{"formula": "monoclinic Ti4SiGe3", "sg": "Cm", "xc": "PBE+rVV10L", "DOS near EF (about ±0.2 eV) [states/eV per atom]": 0.830}
{"formula": "GeSb2S4", "case": "sheet, biaxial in-plane strain ε = +0.5%", "xc": "DFT-LDA", "remark": "doubtful", "workfunction [eV]": 6.22}
{"formula": "BiSbSeTe2", "sg": "C2/m", "case": "-3% biaxial strain in the (100) plane", "xc": "PBE+D3", "total energy per atom referenced to zero strain [meV atom⁻¹]": 14.77, "average in-plane stress (σxx + σyy)/2 (tensile > 0) [GPa]": -2.501}
{"formula": "hexagonal Na2V3S6Te", "sg": "P-62m", "case": "+2.25% shear deformation between [0001] and [1-100]", "xc": "DFT (PBEsol)", "DOS near EF (about ±0.4 eV) [states/eV per atom]": 0.403, "total energy per atom referenced to zero strain [meV atom⁻¹]": 0.209, "shear stress σs [GPa]": 0.165}
{"formula": "orthorhombic CaAl2HfO6", "sg": "Imm2", "case": "+2.4% uniaxial deformation along [100]", "xc": "DFT (PBEsol)", "harmonic mean of the directional hole effective masses [m_0]": 1.259, "total energy per atom referenced to zero strain [meV atom⁻¹]": 4.675, "uniaxial stress (tension positive) [GPa]": 6.545}
{"formula": "cubic BaSrHfSnO6", "sg": "F-43m", "xc": "r2SCAN meta-GGA", "ΔHf [eV atom⁻¹]": -3.06}
{"formula": "HfSi3C2Ge2", "sg": "P3m1", "xc": "DFT-LDA", "mean atomic volume [Å3/atom]": 14.6}
{"formula": "w-boron nitride", "sg": "P63mc", "case": "+3% uniaxial deformation along [11-20]", "xc": "HSE06@PBE", "calculated smallest direct gap [eV]": 9.541, "observed": "BN (hexagonal (layered), P63/mmc): smallest direct gap = 6.42 eV (film, 300 K, photocurrent excitation spectroscopy)"}
{"formula": "ZrTiSe3Te", "case": "sheet", "xc": "DFT (PBEsol)", "remark": "doubtful", "DOS near EF (about ±0.2 eV) [states/eV per atom]": 0.254}
{"formula": "GeSi7", "sg": "Cm", "xc": "Tersoff (force field)", "remark": "without LO-TO splitting", "maximum zone-center phonon frequency (no LO-TO splitting) [1/cm]": 530}
{"formula": "rhombohedral Li2VNbO6", "sg": "R-3", "xc": "PET-OMAD-S (machine-learned potential)", "remark": "without LO-TO splitting", "maximum zone-center phonon frequency (no LO-TO splitting) [1/cm]": 855}
{"formula": "tetragonal SrCaZr2O6", "sg": "P4/mmm", "xc": "r2SCAN meta-GGA", "remark": "doubtful", "harmonic mean of the directional hole effective masses [m_0]": 1.299}
{"formula": "TaNbSe2S2I4", "case": "sheet, +1.5% uniaxial strain in its plane, at right angles to a shortest lattice vector", "xc": "DFT (PBEsol)", "in-plane transverse strain [%]": -0.279}
{"formula": "trigonal LaScAlN3", "sg": "P3m1", "xc": "WC", "remark": "doubtful: it includes the strain energy of another functional's geometry", "ΔHf [eV atom⁻¹]": -1.54}
{"formula": "trigonal Ga4TeSe3", "sg": "P3m1", "case": "at a pressure of 1 GPa", "xc": "PBE+D3(BJ)", "harmonic mean of the directional hole effective masses [m_0]": 0.137}
{"formula": "orthorhombic Ga3AlP4", "sg": "Pmm2", "case": "-3% strain along the [001] axis, no transverse cell relaxation", "xc": "PBE+D3(BJ)", "conduction-band effective mass [m_0]": 0.31}
{"formula": "orthorhombic Hg2CdSTe2", "sg": "Imm2", "xc": "SevenNet-0 (machine-learned potential)", "remark": "without LO-TO splitting", "maximum zone-center phonon frequency (no LO-TO splitting) [1/cm]": 205}
{"formula": "Li3OCl", "sg": "Pm-3m", "xc": "DFT-LDA", "lowest zone-center optical phonon frequency (negative if imaginary) [1/cm]": 160.2, "average high-frequency dielectric constant": 3.302, "n_avg (long-wavelength limit, mean over directions)": 1.817, "birefringence (ne − no)": 0.000}
{"formula": "orthorhombic Ba2ZrTiO6", "sg": "Imm2", "case": "using the Pb2ZrTiO6 cell parameters", "xc": "DFT (PBE)", "calculated Eg [eV]": 2.35, "observed": "unstrained Ba2ZrTiO6 (alloy, Pm-3m): band gap = 3.3 eV (diffuse reflectance)"}
{"formula": "orthorhombic CuGaCl4", "sg": "Cmmm", "xc": "DFT (PBEsol)", "calculated Eg [eV]": 0.16}
{"formula": "rhombohedral Cu2SnWO6", "sg": "R-3", "xc": "DFT (PBEsol)", "mean atomic volume [Å3/atom]": 10.9}
{"formula": "rhombohedral Al4Ga3As7", "sg": "R3m", "xc": "MACE-MPA-0 (machine-learned potential)", "remark": "without LO-TO splitting", "maximum zone-center phonon frequency (no LO-TO splitting) [1/cm]": 344}
{"formula": "tetragonal Li4BN2Cl", "sg": "P4/mmm", "xc": "DFT (PBEsol)", "D_calc [g/cc]": 1.238, "average nearest-neighbor distance [Å]": 1.873, "lattice parameter a [Å]": 4.186, "lattice parameter c [Å]": 7.812, "⟨d⟩ from the Li site to its 2 NNs [Å]": 2.094}
{"formula": "cubic AgCuNiSn", "sg": "F-43m", "case": "+1% equibiaxial strain in (001)", "xc": "PW91", "DOS near EF (about ±0.2 eV) [states/eV per atom]": 0.415, "average Fermi velocity [10⁵ m/s]": 8.070, "total energy per atom referenced to zero strain [meV atom⁻¹]": 0.374, "average in-plane stress (σxx + σyy)/2 (tensile > 0) [GPa]": 0.418}